DFT results

Sn2Ge7Si (space group Cm)
functional: r²SCAN
formation energy from the elements: 0.0 eV atom⁻¹

Hg2Be2SeTe3 (space group P3m1)
functional: GGA-PBEsol
cell volume per atom: 27 Å³/atom

Sn2S3Se (space group P-1)
functional: TPSS
remark: doubtful: it includes the strain energy of another functional's geometry
energy difference ΔE with respect to the Cm ordered configuration: -2.340 meV/atom

RuAsS (space group P21), in the RuAsSe lattice
functional: r²SCAN
remark: doubtful
CBM effective mass: 0.92 m_0

Ca3Al2In4 (space group C2/m)
functional: PET-OMAD-S (machine-learned potential)
wavenumber of the lowest-lying optical phonon at the Brillouin zone centre (negative if imaginary): 45.35 cm^-1

C4H6N4O3Se2 (space group P-1), external pressure of 1 GPa
functional: r2SCAN+rVV10
CBM effective mass: 2.31 m_0

C4H12Ag2N4O8Pt (space group P21/c), external pressure of 0.5 GPa
functional: rVV10
cell volume per atom: 10 Å³/atom
expt.: C4H12Ag2N4O8Pt (P21/c) at ambient pressure: volume 10.39 Å³/atom (120 K, diffraction)

MnNiSeS (space group Pmm2), -1% uniaxial strain along [010]
functional: r2SCAN+rVV10
longest Ni–neighbour distance in the first coordination sphere: 2.544 Å
average transverse strain: 0.298 %

SrZn2F6 (space group C2/m)
functional: RPA@r2SCAN
formation energy from the elements: -3.1 eV atom⁻¹

RbTlP (space group C2/m)
functional: HSE
calculated min. direct gap: 0.437 eV

CsGa6 (space group Pm-3m)
functional: GGA-PBEsol
N(E) within ~0.2 eV of EF: 0.414 states/eV per atom
GH: 9.70 GPa
VRH Young's modulus: 26.59 GPa
c11: 73.77 GPa
c12: 14.65 GPa
c44: 3.53 GPa

LaLuBi2 (space group P4/mmm)
functional: HSE
calculated band gap Eg: 0.0 eV

Ba2Au3Al4As (space group P-4m2)
functional: r²SCAN
formation energy from the elements: -0.7 eV atom⁻¹

HfV4Mo (space group Cmmm)
functional: GGA-PBEsol
calculated band gap Eg: 0.0 eV

CoPdAs (space group P4/nmm)
functional: PET-OMat-S (machine-learned potential)
cell volume per atom: 14 Å³/atom

Pd2AuCuSn4 (space group P-3m1)
functional: GGA-PBEsol
bulk modulus B0: 107 GPa